1. WTeS$_{6}$ (space group P4/mmm): PET-MAD-S 1.6 (machine-learned potential) (remark: without LO-TO splitting) ω$_{max}$(Γ) 410 cm^-1
2. MgSnN2 (space group P3m1): PBEsol (remark: without LO-TO splitting) ω$_{max}$(Γ) 651 cm^-1
3. Hf$_{3}$Zr$_{4}$N$_{7}$ (space group C2/m): PET-OMat-S (machine-learned potential) (remark: without LO-TO splitting) ω$_{max}$(Γ) 507 cm^-1
4. HfRuWN$_{3}$ (space group I4mm): PET-OMat-S (machine-learned potential) (remark: without LO-TO splitting) ω$_{max}$(Γ) 747 cm^-1
5. ScBN$_{2}$ (space group P4/mmm): PET-OMAD-S (machine-learned potential) (remark: without LO-TO splitting) ω$_{max}$(Γ) 745 cm^-1
6. SnF$_{2}$Br$_{2}$ (space group Cmmm): r2SCAN+D3(BJ) (remark: without LO-TO splitting) ω$_{max}$(Γ) 433 cm^-1
7. Ni$_{3}$PdGeSi$_{3}$ (space group Pm): PET-OMat-S (machine-learned potential) (remark: without LO-TO splitting) ω$_{max}$(Γ) 377 cm^-1
8. ordered HgS$_{0.6}$Se$_{0.2}$Te$_{0.2}$ (space group R3m): Stillinger-Weber (force field) (remark: without LO-TO splitting) ω$_{max}$(Γ) 340 cm^-1
9. ordered Mg$_{0.4}$Cd$_{0.6}$S$_{0.2}$Te$_{0.8}$ (space group Cm): PET-MAD-S 1.6 (machine-learned potential) (remark: without LO-TO splitting) ω$_{max}$(Γ) 287 cm^-1
10. W6ZnSiS6 (space group P-6): PET-OMAD-S (machine-learned potential) (remark: without LO-TO splitting) ω$_{max}$(Γ) 377 cm^-1
11. SnSiO3 (space group Pm-3m): MACE-MPA-0 (machine-learned potential) (remark: without LO-TO splitting) ω$_{max}$(Γ) 542 cm^-1
12. NaBiZr$_{2}$O$_{6}$ (space group R3), +2% (10-10) biaxial strain: r2SCAN (remark: without LO-TO splitting) ω$_{max}$(Γ) 763 cm^-1
13. hcp Co (space group P6$_{3}$/mmc), 5 GPa: PET-OMat-S (machine-learned potential) (remark: without LO-TO splitting) ω$_{max}$(Γ) 339 cm^-1
14. rock-salt VH (space group Fm-3m): PBE (remark: without LO-TO splitting) ω$_{max}$(Γ) 996 cm^-1
15. HfPN$_{3}$ (space group Amm2): AM05 (remark: without LO-TO splitting) ω$_{max}$(Γ) 1101 cm^-1
16. wurtzite Si$_{0.5}$Ge$_{0.5}$ (space group P6$_{3}$mc), uniaxial [1-100] strain of -2.25%, laterally clamped: PW91 (remark: without LO-TO splitting) ω$_{max}$(Γ) 411 cm^-1; vs experiment: Si0.5Ge0.5 (diamond-type random alloy, Fd-3m): highest zone-centre phonon = 490 cm⁻¹ (film, 300 K, Raman scattering)